Mg$_{2}$Zn$_{3}$O$_{5}$ [R3m, rhombohedral] was studied in LDA, where its computed band gap E$_{g}$ equals 1.2 eV. Experiment gives Zn0.6Mg0.4O (alloy, wurtzite, P63mc) an optical gap of 4.35 eV (film, 298 K, direct-gap plot, excitonic edge, barrier layer, optical transmittance). Within GW (G0W0@PBE), MgO [Fm$\bar{3}$m, cubic] (pressurized to 1.5 GPa) is found to have a computed band gap E$_{g}$ of 7.4 eV. Measurements on MgO (rock salt, Fm-3m) at ambient pressure find a band gap of 7.7 eV. Within r²SCAN+rVV10, WMoS$_{3}$Se [Cm, monoclinic] (biaxially strained by +1.5% in the (100) plane) is found to have a computed band gap E$_{g}$ of 0.7 eV. Within r²SCAN+D4, cubic CdF$_{2}$ is found to have a computed band gap E$_{g}$ of 3.8 eV. In the lab, CdF2 (Fm-3m) shows a band gap of 8.0 eV (approximate value). LaScO$_{3}$ [P3m1, trigonal] (in the LaLuO$_{3}$ lattice) was studied in GW (G0W0@PBE), where its computed band gap E$_{g}$ equals 5.3 eV. As measured, unstrained LaScO3 (Pnma) has a band gap of 6.0 eV (onset of optical conductivity). Cu$_{2}$ClI [P4mm, tetragonal] was studied in LDA+U, where its computed band gap E$_{g}$ equals 1.4 eV. Ni$_{3}$GeO$_{4}$ [Cm, monoclinic] (+2% axial strain along [001] at fixed cross-section) was studied in rev-vdW-DF2, where its computed band gap E$_{g}$ equals 0.0 eV. layered hexagonal AlN [P6$_{3}$/mmc, hexagonal] (starting from the P63/mmc structure) was studied in GW (G0W0@PBE), where its computed band gap E$_{g}$ equals 4.8 eV. As measured, AlN (2H, P63mc) has a band gap of 6.2 eV (direct). Within PBEsol, SbTaC$_{2}$ [P6$_{3}$mc, hexagonal] (remark: doubtful: it relaxed to a cell whose proportions differ from the given one's by over 8%) is found to have a computed band gap E$_{g}$ of 0.0 eV. Cs2YAsSe [P-6m2] (+0.8% uniaxial strain along [11-20]) was studied in PBEsol, where its computed band gap E$_{g}$ equals 0.0 eV. Within HSE06@PBE, W$_{2}$SSe$_{3}$ [P3m1, trigonal] ([1$\bar{1}$00] axis strained uniaxially by -1.5%) is found to have a computed band gap E$_{g}$ of 1.2 eV. Within LDA+SOC, Lu2Bi2AsCl [P3m1] (at 2 GPa) is found to have a computed band gap E$_{g}$ of 0.0 eV. Within PBE0@PBE, Al$_{3}$PAsSb [P3m1, trigonal] is found to have a computed band gap E$_{g}$ of 1.8 eV. ZnSiN$_{2}$ [P3m1, trigonal] was studied in HSE06, where its computed band gap E$_{g}$ equals 1.8 eV. InGaAlN3 [Cm] was studied in PBE0@PBE, where its computed band gap E$_{g}$ equals 3.1 eV. Sn$_{2}$S$_{3}$Se [P3m1, trigonal] was studied in HSE06@PBE, where its computed band gap E$_{g}$ equals 1.2 eV.